{"formula": "Rh2IrTe6", "sg": "C2/m", "xc": "optB86b-vdW", "mean atomic volume [Å³/atom]": 24.0}
{"formula": "Mg₂In₃CrS₈", "sg": "R3̄m", "xc": "Boltzmann equation in r2SCAN", "wave-like tunneling fraction of the lattice thermal conductivity at 300 K from the Boltzmann transport equation with r2SCAN [%]": 3.77, "mean ratio of phonon line width to phonon frequency at 300 K (DFT-BTE, r2SCAN) [%]": 1.52}
{"formula": "Ca₂TmNbO₆", "sg": "Imm2", "case": "(0 0 1) slab", "xc": "DFT-r2SCAN", "remark": "perhaps lowered by a distortion", "surface energy σ [J/m²]": 1.83}
{"formula": "Ga₂SnTe", "sg": "I4̄2d", "case": "gap: own, wavelength: 589, thickness: 500", "xc": "DFT-r2SCAN", "calculated blueshift of the optical absorption onset from the electronic band gap [eV]": 0.09, "calculated Kane parameter E_p for the transition across the lowest direct bandgap [eV]": 5.16, "index of refraction n for 589 nm light": 4.62, "birefringence at a wavelength of 589 nm": 0.009}
{"formula": "Cu2Sb-type MnAlGe", "sg": "P4/nmm", "xc": "r2SCAN+rVV10", "mean atomic volume [Å³/atom]": 14.7, "measured": "volume = 15.15 Å³/atom (diffraction)"}
{"formula": "CsLaZnTe3", "sg": "Cmcm", "xc": "evGW0 from r2SCAN", "smallest direct gap from eigenvalue self-consistent GW0 [eV]": 2.93, "measured": "band gap = 2.12 eV (orthorhombic, approximate)"}
{"formula": "antiperovskite Mn₃PtN", "xc": "DFT-r2SCAN", "largest site-resolved magnetic moment [μB]": 3.39, "μ_0M_s [T]": 0.00, "abs(P(E_F)) [%]": 0.00, "energy change from FM to the most stable non-FM ordering [meV per magnetic atom]": -109}
{"formula": "Sc7P3", "sg": "P63mc", "case": "(21-30) surface", "xc": "DFT-r2SCAN", "surface energy σ [J/m²]": 1.44}
{"formula": "Fe₂Co₃Al", "sg": "Cmmm", "case": "(1 3 1) slab", "xc": "DFT-r2SCAN", "WF [eV]": 4.85}
{"formula": "Hf4Fe4Ge7", "sg": "I4/mmm", "xc": "DFT-r2SCAN", "magnetic moment per atom [μB per atom]": 0.00}
{"formula": "RbCaSb", "sg": "P4/nmm", "xc": "DD-r2SCANH with spin-orbit coupling", "minimum direct energy gap less the fundamental gap with the dielectric-dependent hybrid DD-r²SCANH [eV]": 0.05}
{"formula": "ordered ZnSe₀.₅S₀.₅", "sg": "P4̄m2", "xc": "DFT-r2SCAN", "heat of formation [eV per atom]": -0.91}
{"formula": "AlB2-type YB₂", "xc": "r2SCAN, harmonic", "highest r2SCAN phonon frequency [cm^-1]": 683, "DFT (r2SCAN) frequency of the lowest-lying period-doubling lattice mode (imaginary taken as negative) [cm^-1]": 148, "upper-to-lower edge frequency ratio of the lowest phonon band gap (r2SCAN, 1 if no gap)": 1.32, "volumetric lattice heat capacity C_V/V at 298 K from r2SCAN harmonic phonons [MJ/(m³·K)]": 2.454}
{"formula": "Ru₅Rh₄", "sg": "I4/mmm", "xc": "r2SCAN+rVV10", "compression modulus [GPa]": 321}
{"formula": "TaNbC2", "sg": "R-3m", "xc": "DFT-PBEsol", "compression modulus [GPa]": 333}
{"formula": "Mg₃MoN₄", "sg": "Pmn2₁", "xc": "DFT-r2SCAN", "magnetic moment per atom [μB per atom]": 0.00}